Formula & Symmetry & Case & Functional & Remark & Result & lab value \\
\hline
hexagonal WC & - & - & BLYP & - & density of states within about 0.2 eV of the Fermi energy 0.160 states/eV per atom; average Fermi velocity 5.081 10⁵ m/s; intraband plasma frequency ω_p (isotropic average) 3.182 eV; unscreened plasma energy in the basal plane 3.257 eV; unscreened plasma frequency along c 3.027 eV; directionally averaged resistivity–mean free path product 25.49 10⁻¹⁶ Ω m² & - \\
hcp Cu & - & - & r2SCAN & - & density of states within about 0.2 eV of the Fermi energy 0.308 states/eV per atom; average Fermi velocity 10.44 10⁵ m/s & - \\
Pb2HfNbO6 & Fm-3m & - & LDA & - & density of states within about 0.2 eV of the Fermi energy 0.419 states/eV per atom & - \\
TiNbWN3 & P3m1 & - & rVV10 & - & density of states within about 0.2 eV of the Fermi energy 0.424 states/eV per atom & - \\
MnBi & P6_3/mmc & - & AM05 & - & density of states within about 0.2 eV of the Fermi energy 0.532 states/eV per atom; average Fermi velocity 5.191 10⁵ m/s; spin polarisation in the vicinity of the Fermi level -0.09 %; largest atomic spin magnetic moment 3.382 Bohr magnetons & ordered moment 3.9 μB (for Mn, at 5 K, by neutron diffraction, on a single crystal) \\
PdCuAl4 & P4/mmm & - & LDA & - & density of states within about 0.2 eV of the Fermi energy 0.338 states/eV per atom & - \\
Ni2B & I4/mcm & cell parameters taken from Fe2B & r2SCAN & - & density of states within about 0.2 eV of the Fermi energy 0.588 states/eV per atom & - \\
AuO2 & P4_2/mnm & - & r2SCAN & - & density of states within about 0.2 eV of the Fermi energy 0.285 states/eV per atom & - \\
HfCo2Cu & P3m1 & on the lattice of TiCo2Cu & PW91 & - & density of states within about 0.2 eV of the Fermi energy 0.706 states/eV per atom; average Fermi velocity 3.323 10⁵ m/s; spin polarisation in the vicinity of the Fermi level -37.27 %; largest atomic spin magnetic moment 1.603 Bohr magnetons & - \\
Mn3SnN & Pm-3m & - & revPBE & - & density of states within about 0.2 eV of the Fermi energy 0.783 states/eV per atom; spin polarisation in the vicinity of the Fermi level -13.89 %; largest atomic spin magnetic moment 0.869 Bohr magnetons & Mn3SnN (T1 tetragonal (c/a > 1)): ordered moment 3.5 μB (for Mn, Mn(III) site, approximate, preliminary data, neutron diffraction) \\
NiSc & Pm-3m & cell parameters taken from NiTi & PBEsol & - & density of states within about 0.2 eV of the Fermi energy 0.571 states/eV per atom; average Fermi velocity 6.592 10⁵ m/s; largest atomic spin magnetic moment 0.000 Bohr magnetons & - \\
NiFe2Co & I4/mmm & - & PBEsol & doubtful & density of states within about 0.2 eV of the Fermi energy 1.077 states/eV per atom; spin polarisation in the vicinity of the Fermi level -34.35 % & - \\
antifluorite Mg2Sn & - & - & LAK & - & density of states within about 0.2 eV of the Fermi energy 0.062 states/eV per atom & - \\
WReSe4 & - & atomically thin sheet, strained +1.2% along both in-plane axes & r2SCAN+rVV10 & - & density of states within about 0.2 eV of the Fermi energy 0.331 states/eV per atom & - \\
Zr2NbWC4 & C2/m & +1.2% [100] uniaxial strain & PBEsol & - & density of states within about 0.2 eV of the Fermi energy 0.316 states/eV per atom; elastic strain energy 2.180 meV per atom; σ (uniaxial, tension positive) 5.256 GPa & - \\
LaTi3Si4 & Pm & (010) in-plane biaxial strain of -3.6% & revPBE & - & density of states within about 0.2 eV of the Fermi energy 0.602 states/eV per atom & - \\
CoPtNi & Imm2 & - & LDA & - & density of states within about 0.2 eV of the Fermi energy 1.004 states/eV per atom; average Fermi velocity 3.105 10⁵ m/s; spin polarisation in the vicinity of the Fermi level -54.97 %; largest atomic spin magnetic moment 1.769 Bohr magnetons & - \\
BaCuP & P6_3/mmc & - & PBE & - & density of states within about 0.2 eV of the Fermi energy 0.142 states/eV per atom & - \\
Pt2NiSi6 & Immm & - & PBEsol & - & density of states within about 0.2 eV of the Fermi energy 0.271 states/eV per atom & - \\
MnNiTe2 & P-3m1 & - & r2SCAN & doubtful & density of states within about 0.2 eV of the Fermi energy 0.372 states/eV per atom; average Fermi velocity 4.349 10⁵ m/s; spin polarisation in the vicinity of the Fermi level 62.66 %; largest atomic spin magnetic moment 3.884 Bohr magnetons & - \\
Ta & Im-3m & - & PBE & - & density of states within about 0.2 eV of the Fermi energy 1.355 states/eV per atom; average Fermi velocity 5.841 10⁵ m/s; intraband plasma frequency ω_p (isotropic average) 8.685 eV; directionally averaged resistivity–mean free path product 4.303 10⁻¹⁶ Ω m² & plasma energy 6.2 eV \\
Ba2RuMnBi4 & I-4m2 & - & r2SCAN & doubtful & density of states within about 0.2 eV of the Fermi energy 1.077 states/eV per atom & - \\
VO2 & P-3m1 & - & PBE+D3(BJ) & - & density of states within about 0.2 eV of the Fermi energy 0.556 states/eV per atom; average Fermi velocity 1.367 10⁵ m/s; spin polarisation in the vicinity of the Fermi level 99.93 %; largest atomic spin magnetic moment 0.957 Bohr magnetons & - \\
lithium-intercalated graphite (LiC6) & - & (0001) in-plane biaxial strain of -1.5% & PBEsol & - & density of states within about 0.2 eV of the Fermi energy 0.158 states/eV per atom; elastic strain energy 15.28 meV per atom; avg. in-plane stress (+ = tension) -17.84 GPa & - \\
Hf5CN4 & R-3m & - & PBE & - & density of states within about 0.2 eV of the Fermi energy 0.285 states/eV per atom & - \\
Ni4GeSi3 & R3 & (10-10) in-plane biaxial strain of -3% & LDA & - & density of states within about 0.2 eV of the Fermi energy 0.375 states/eV per atom & - \\
ZrTiSe2Te2 & P2/m & -2.4% biaxial strain in the (001) plane & PBE+D3(BJ) & - & density of states within about 0.2 eV of the Fermi energy 0.305 states/eV per atom; elastic strain energy 8.757 meV per atom; avg. in-plane stress (+ = tension) -2.186 GPa & - \\
fcc Ti & - & (110) in-plane biaxial strain of -1.5% & PBEsol & - & density of states within about 0.2 eV of the Fermi energy 1.611 states/eV per atom; average Fermi velocity 3.647 10⁵ m/s; elastic strain energy 4.857 meV per atom; avg. in-plane stress (+ = tension) -2.777 GPa & - \\
MgSnN2 & P-6m2 & - & r2SCAN & doubtful & density of states within about 0.2 eV of the Fermi energy 0.030 states/eV per atom & - \\
LaRu2P2 & I4/mmm & - & RPBE & - & density of states within about 0.2 eV of the Fermi energy 0.560 states/eV per atom & - \\
RuFe5Pt2 & Cmmm & - & revPBE & - & density of states within about 0.2 eV of the Fermi energy 1.303 states/eV per atom; spin polarisation in the vicinity of the Fermi level -13.93 %; largest atomic spin magnetic moment 2.828 Bohr magnetons & - \\
Si5C4Ge & R3m & - & PBEsol & doubtful & density of states within about 0.2 eV of the Fermi energy 0.127 states/eV per atom & - \\